Simulation summary

PBEsol run on TaGe2, (0001) slab, t ≈ 11 Å, outermost Ge atoms replaced with Si finished: mean density of states in a window of roughly ±0.2 eV centred on EF = 0.676 states/eV per atom
PBE run on Ni3Fe (I4/mmm) finished: volume per atom = 11 A^3/atom; vs expt.: Ni3Fe (Pm-3m): volume 11.14 Å³/atom (diffraction)
PET-OMAD-S (machine-learned potential) run on Sb4SeS5, sheet finished: formation energy = -0.2 eV atom⁻¹
HSE06@PBE run on Ge3SSeTe (Cm), (0 1 0) surface plane, 4.0 Å slab finished: E_vac − E_CBM = 3.7 eV
r2SCAN+rVV10 run on β-ZrNCl finished: hole effective mass (harmonic mean over directions) = 0.964 m0
r2SCAN+D3(BJ) run on GaAl2N3 (Cm), neutral N vacancy (site 6 of 6), 24-atom cell (remark: doubtful: the moment doesn't fit the electron count, so bands are partly filled on this k-mesh) finished: net spin magnetization integrated over the cell = 0.663 μB, maximum local spin moment = 0.084 μB
PBEsol run on Ge3Si (Imm2), (010) surface, 6.5 Å film, hydrogen-capped finished: calculated bandgap = 0.8 eV
PBE run on Zn2SnSiN4 (Pc) finished: hole effective mass (harmonic mean over directions) = 0.931 m0
PBE run on ordered MgS0.5Se0.5 (I-4m2), N replacing S (N_S), site fraction 1/8 finished: calculated widest gap in the density of states around EF = 2.501 eV, calculated occupied-unoccupied gap = 0.000 eV
PBEsol run on VCo2Sn (Fm-3m) finished: length of lattice vector a = 5.937 angstrom, density = 9.128 g cm⁻³, mean distance to the closest neighbouring atom = 2.571 angstrom, separation of the closest pair of atoms = 2.571 angstrom; vs expt.: a = 5.96 Å (L2_1 Heusler)
PBE run on Ru6Ga5Al (Pmmm), neutral Ru vacancy (V_Ru) (next to 8 Ga), 24-atom simulation cell finished: average outward displacement of the defect's nearest neighbors = -0.037 angstrom, largest displacement magnitude among host-lattice atoms = 0.050 angstrom
PBE+D3(BJ) run on TaWS3Se (P3m1), Nb substituting for Ta, 1 in 4 (remark: doubtful) finished: mean density of states in a window of roughly ±0.4 eV centred on EF = 0.354 states/eV per atom
PBEsol run on sulvanite-type Cu3TaS4 finished: highest Gamma-point phonon wavenumber of the calculated cell = 414.9 cm^-1
GW (G₀W₀@PBE) run on HfZr2TiO8 (P-1) finished: calculated bandgap = 4.1 eV
LDA run on LiNbO3, (10-11) slab, around 9 Å in thickness finished: ionization potential = 7.6 eV
rev-vdW-DF2 run on GeBiSbTe4 (R3m), two-dimensional crystal, 1-layer finished: E_vac − E_CBM = 4.4 eV
optB88-vdW run on CdZnSeTe (R3m), (11-20) surface plane, 4.3 Å slab finished: E_vac − E_CBM = 3.6 eV
PBE run on In3P2Sb (P3m1), (11-20) surface plane, 4.4 Å slab finished: ionization potential = 5.2 eV
r²SCAN run on L11 PtPd (R-3m), (11-20) surface plane, 5.6 Å slab finished: mean density of states in a window of roughly ±0.2 eV centred on EF = 1.789 states/eV per atom
RPBE run on ordered ZnS0.5Se0.5 (P3m1), (11-20) surface plane, 7.9 Å slab finished: E_vac − E_CBM = 3.5 eV
PBE+D3(BJ) run on orthorhombic ZnSiN2 (Pna2_1), (1 0 0) surface plane, 10.5 Å slab finished: E_vac − E_CBM = 3.5 eV
WC run on AgInSe2 (P4/nmm), (100) surface, 3.9 Å film finished: mean density of states in a window of roughly ±0.2 eV centred on EF = 0.212 states/eV per atom
MACE-MPA-0 (machine-learned potential) run on MoCoSi (Pnma), (100) surface, 6.0 Å film finished: E_surf = 3.2 J/m2
r²SCAN run on GaAlAs2 (Cm), neutral Al-on-Ga antisite (site 1 of 2), 32-atom cell finished: average outward displacement of the defect's nearest neighbors = -0.004 angstrom, largest displacement magnitude among host-lattice atoms = 0.006 angstrom
PBE run on BeCo2O3 (Imm2), neutral Co vacancy (V_Co), 30-atom simulation cell (remark: doubtful: the moment doesn't fit the electron count, so bands are partly filled on this k-mesh) finished: net spin magnetization integrated over the cell = 3.341 μB, maximum local spin moment = 2.436 μB
PBE run on rock-salt HfN (Fm-3m), Nb substituting for Hf, 1 in 27 finished: mean density of states in a window of roughly ±0.4 eV centred on EF = 0.299 states/eV per atom
PBEsol run on ordered Sn0.5Ge0.5O2 (Pmn2_1), neutral Ge vacancy (V_Ge), 24-atom simulation cell finished: average outward displacement of the defect's nearest neighbors = 0.129 angstrom, largest displacement magnitude among host-lattice atoms = 0.310 angstrom
r2SCAN+D4 run on InGa2AlO6 (Cm) (remark: doubtful: it includes the strain energy of another functional's geometry) finished: formation energy = -2.4 eV atom⁻¹
PBEsol run on ordered Ga0.5Al0.5N (P3m1), neutral Ga vacancy (V_Ga), vs. pure elements, 36 atoms/cell (remark: doubtful: the run may have ended in a false, metastable or unconverged electronic or spin state) finished: formation enthalpy = 7.8 eV
PBE run on GaAl6As7 (Cm), neutral As vacancy (V_As) (site 6 of 7), 42-atom simulation cell finished: average outward displacement of the defect's nearest neighbors = -0.277 angstrom, largest displacement magnitude among host-lattice atoms = 0.463 angstrom
PBE run on LaIrGe3 (I4mm) finished: volume per atom = 20 A^3/atom
PBEsol run on ordered AlP0.5As0.5 (R3m), (11-20) surface plane, 17.8 Å slab finished: E_surf = 0.9 J/m2